Computed values

HSE06+D3(BJ) predicts that C8H12O4 (space group P-1) (at 8 GPa) has a volume of 6 Å³/atom. Experimentally, C8H12O4 (P-1) at ambient pressure has a volume of 8.83 Å³/atom (296 K, diffraction).
HSEsol+SOC gives CaSiCl6 (space group Fm-3m) (remark: doubtful) a hole mass (harmonic mean over directions) of 1.678 m_e.
HSE06 hybrid DFT gives tetragonal CuTi2Sb3 (space group P-4m2) a density of states within about 0.2 eV of the Fermi level of 0.373 states/eV per atom, a shear modulus (Hill average) of 56.31 GPa, a Young's modulus (Hill average) of 143.2 GPa, an elastic constant C11 of 167.2 GPa, an elastic constant C12 of 81.11 GPa and an elastic constant C13 of 65.11 GPa.
HSE03 predicts that tetragonal LaRuPtSi2 (space group P4/nmm) has a calculated band gap of 0.0 eV.
GGA-PBEsol predicts that K2PdS2 (space group Cmc21) has a bulk modulus of 36 GPa.
revTPSS predicts that monoclinic ordered WSe0.5Te1.5 (space group Pm) (+2.25% biaxial (001) strain at constant perpendicular cell length) has a density of states within about 0.2 eV of the Fermi level of 0.221 states/eV per atom.
GGA-PBEsol gives tetragonal ZrTa2C3 (space group I4/mmm) a calculated band gap of 0.0 eV.
SevenNet-0 (machine-learned potential) gives hexagonal NbMnAs (space group P-62m) (remark: not the ground state) an elastic constant C44 of 43.64 GPa, a Poisson's ratio (Hill average) of 0.421, a longitudinal speed of sound in a polycrystal of 5.240 km/s, a transverse speed of sound in a polycrystal of 1.936 km/s and an elastic Debye temperature of 268.1 K.
HSEsol gives rhombohedral CaSn4Se5 (space group R-3m) a calculated band gap of 0.2 eV.
GGA-PBEsol predicts that monoclinic Pb5SiC4 (space group Cm) has a formation energy of 0.7 eV/atom.
GGA-PBEsol gives hexagonal Sr3MnN3 (space group P6_3/m) (+1% biaxial (0001) strain at constant perpendicular cell length) a calculated band gap of 0.0 eV.
WC predicts that tetragonal BeZnSeTe (space group I-4m2) has a calculated band gap of 1.5 eV.
revTPSS gives trigonal InScPt2Ga2 (space group P-3m1) (under an applied pressure of 2.5 GPa) a density of states within about 0.2 eV of the Fermi level of 0.438 states/eV per atom.
r2SCAN meta-GGA gives tetragonal Ba2IrO4 (space group I4/mmm) (at the lattice parameters of Sr2IrO4) a mean distance to the nearest neighbour of 2.116 Å and a mean distance from the Ba site to its 9 nearest neighbours of 2.705 Å.
r2SCAN meta-GGA gives tetragonal Y2Mn3FeSi4 (space group P-4m2) ([001], [110] shear strain component = +4.5%) a magnetic moment of 0.8 μB/atom.
r2SCAN meta-GGA gives monoclinic InNbO4 (space group P2/c) (+1.5% strain along [010], no Poisson relaxation) a median energy of the optical transitions of 7.364 eV, an energy relative to the unstrained cell of 1.849 meV/atom and a uniaxial stress, positive in tension of 3.646 GPa.
GGA-PBEsol predicts that orthorhombic PdNi3B2 (space group Fmm2) has a formation energy of -0.2 eV/atom.
r2SCAN meta-GGA gives trigonal Ni5Cu7 (space group P3m1) ((0001) plane strained biaxially by -2.4%) a density of states within about 0.4 eV of the Fermi level of 0.721 states/eV per atom, a spin polarisation near the Fermi level of -46.25 % and a largest spin moment on one atom of 0.612 μB.
PBEsol+D3 gives KLuS2 (space group R-3m) an electron effective mass of 0.48 m_e.
PET-OMat-S (machine-learned potential) gives triclinic CrCu4 (space group P-1) (remark: not the ground state) a bulk modulus of 120 GPa.
GGA-PBEsol predicts that tetragonal ordered HgS0.25Se0.5Te0.25 (space group P4mm) has an elastic constant C33 of 78.88 GPa, an elastic constant C44 of 16.49 GPa, a Poisson's ratio (Hill average) of 0.359, a longitudinal speed of sound in a polycrystal of 3.015 km/s, a transverse speed of sound in a polycrystal of 1.415 km/s and an elastic Debye temperature of 165.4 K.
r²SCAN+rVV10 predicts that trigonal W2CrSe4Te2 (space group P3m1) ((0001) plane strained biaxially by +0.75%) has a lattice constant a of 3.376 Å, a lattice constant c of 20.73 Å, a density of 8.040 g/cm³, a mean distance to the nearest neighbour of 2.566 Å, a shortest distance from Cr to its first shell of neighbours of 2.599 Å and a longest distance from Cr to its first shell of neighbours of 2.599 Å.
rVV10 gives TiZrTaSe6 (space group P3m1) (+3% biaxial strain in the (0001) plane) a volume of 25 Å³/atom.
AM05 gives tetragonal Zn2GeO4 (space group I-42d) (under an applied pressure of 2.5 GPa) a calculated smallest direct gap of 2.127 eV. Experimentally, Zn2GeO4 (R-3) at ambient pressure has a band gap of 4.68 eV.
r2SCAN meta-GGA predicts that tetragonal Ag2CdGeTe4 (space group I-42m) (-4.5% strain along [100], no Poisson relaxation) has an energy relative to the unstrained cell of 12.12 meV/atom and a uniaxial stress, positive in tension of -2.682 GPa.
MS2 gives monoclinic YAlPAs (space group Cm) (remark: doubtful: it includes the strain energy of another functional's geometry) a formation energy of -0.9 eV/atom.
r2SCAN meta-GGA gives tetragonal Bi3O4Cl (space group P4/mmm) (at the lattice parameters of Bi3O4Br) a bulk modulus of 59 GPa.
HSE06 hybrid DFT gives tetragonal Pb2ZnSTe2 (space group I4/mmm) (at the lattice parameters of Pb2CdSTe2) a calculated band gap of 0.7 eV.
r2SCAN meta-GGA gives tetragonal HgCu2SbS4 (space group I-42m) a density of states within about 0.2 eV of the Fermi level of 0.397 states/eV per atom.
B1WC gives Ag2SbScSe4 (space group Ama2) a calculated smallest direct gap of 1.327 eV.
HSE06 hybrid DFT predicts that Hg3ZnS2Se2 (space group Cmm2) (-3% uniaxial strain along [100], other dimensions held) has a calculated band gap of 0.7 eV.
OFR2 gives Hf3Au (space group P4/mmm) a formation energy of -0.3 eV/atom.